We ran r2SCAN meta-GGA on WMoRh2 in Cmmm and found that its mean atomic volume is 14.6 Å³ per atom.
We ran r2SCAN meta-GGA on rhombohedral PdNb2C in R-3m, No. 166 and found that its density is 8.791 g/cm^3, its average nearest-neighbor distance is 2.340 Å, its a is 3.101 Å, its c lattice constant is 20.71 Å and its ⟨d⟩ from the Pd site to its 12 NNs is 2.980 Å.
When L12 AgPt3 in Pm-3m, No. 221 (under biaxial strain of +2.4% in the (001) plane) is calculated with vdW-DF3-opt2, the lowest optical phonon frequency at Γ (imaginary shown as negative) is 101.4 1/cm.
We ran DFT-LDA on tetragonal TaS4 in P4/mcc, No. 124 and found that its electronic DOS in a window of about ±0.2 eV centered on the Fermi energy is 0.238 states/eV per atom.
When orthorhombic CuNb4 in Fmmm, No. 69 (constrained to the Nb4Au lattice) is calculated with r2SCAN meta-GGA, the lowest optical phonon frequency at Γ (imaginary shown as negative) is 63.27 1/cm.
When orthorhombic Hg2CdTe3 in Cmc21, No. 36 is calculated with HSE06 hybrid DFT, the ΔHf is -0.37 eV atom⁻¹.
We ran HISS+SOC on orthorhombic In5NP3As in Imm2, No. 44 and found that its CBM effective mass is 0.08 m₀.
We ran HSE06 hybrid DFT on tetragonal AlMnIr2 in P4/mmm, No. 123 and found that its lowest optical phonon frequency at Γ (imaginary shown as negative) is 118.5 1/cm.
We ran DFT (PBEsol) on trigonal Zn3S2Se in P3m1, No. 156 (under biaxial strain of +1.5% in the (0001) plane) and found that its out-of-plane strain ε⊥ for the (0001) orientation is -0.949 %.
When orthorhombic BiYOS2 in Ima2, No. 46 is calculated with DSH, the calculated Eg (direct) is 2.462 eV.
When monoclinic HgZn2CdSeTe3 in Cm, No. 8 (under biaxial strain of +2% in the (001) plane) is calculated with r2SCAN meta-GGA, the lowest optical phonon frequency at Γ (imaginary shown as negative) is 24.02 1/cm.
We ran SevenNet-l3i5 (machine-learned potential) on triclinic MoNb2O8 in P1, No. 1 and found that its B0 is 120 GPa.
When orthorhombic Ba2Te2Se3S in Fmm2, No. 42 is calculated with DFT (PBEsol), the electronic DOS in a window of about ±0.4 eV centered on the Fermi energy is 0.197 states/eV per atom and the maximum phonon frequency at Γ (simulation cell) is 196.9 1/cm.
Measurements on unstrained TaB2 (P6/mmm) find a volume of 8.98 Å³/atom (diffraction). We ran PET-MAD-S 1.6 (machine-learned potential) on AlB2-type tantalum diboride (ε_[11-20] = -3%, uniaxial) and found that its mean atomic volume is 9.0 Å³ per atom.
When cubic ZnCu2Zr in Fm-3m, No. 225 is calculated with DFT (PBEsol), the ΔHf is -0.24 eV atom⁻¹.
When trigonal Sn3As2Se6 in P-3, No. 147 is calculated with DFT (PBEsol), the density is 5.414 g/cm^3, the average nearest-neighbor distance is 2.588 Å, the a is 7.211 Å, the c lattice constant is 6.674 Å and the avg. NN distance (Se) is 2.446 Å.